copper metaborate CuB₂O₄ / PBE0 / computed min. direct gap 4.58 eV; vs experiment: optical gap 4.0 eV (roughly, the edge of charge-transfer absorption, at an unstated temperature)
uraninite (UO$_2$), using the r2SCAN+U-optimized structure / PBE0 / computed min. direct gap 3.28 eV; vs experiment: band gap 2.1 eV (fluorite (cubic), single crystal, spectroscopic ellipsometry)
CrF$_2$ in P2$_1$/c, #14 / HSE06+D3 (remark: D3 may have made this false) / computed min. direct gap 3.93 eV
LiV3O8 in P21/m / B3LYP / computed min. direct gap 3.63 eV
AsI$_3$ in R$\bar{3}$, #148, r2SCAN+rVV10 optimized structure / PBE0 / computed min. direct gap 3.54 eV
yellow-phase CsSnI$_3$ in Pnma, #62 / HSEsol / computed min. direct gap 2.66 eV
Bi3O4Cl in C2/c, on the r2SCAN structure / an optimally tuned hybrid with spin-orbit coupling / computed min. direct gap 3.69 eV
Cr2O3 in R-3c, on the r2SCAN+U structure / G₀W₀@HSE06 / computed min. direct gap 4.95 eV; vs experiment: Cr2O3 (corundum, R-3c): smallest direct gap 3.2 eV (film, 300 K, UV-Vis-IR absorption)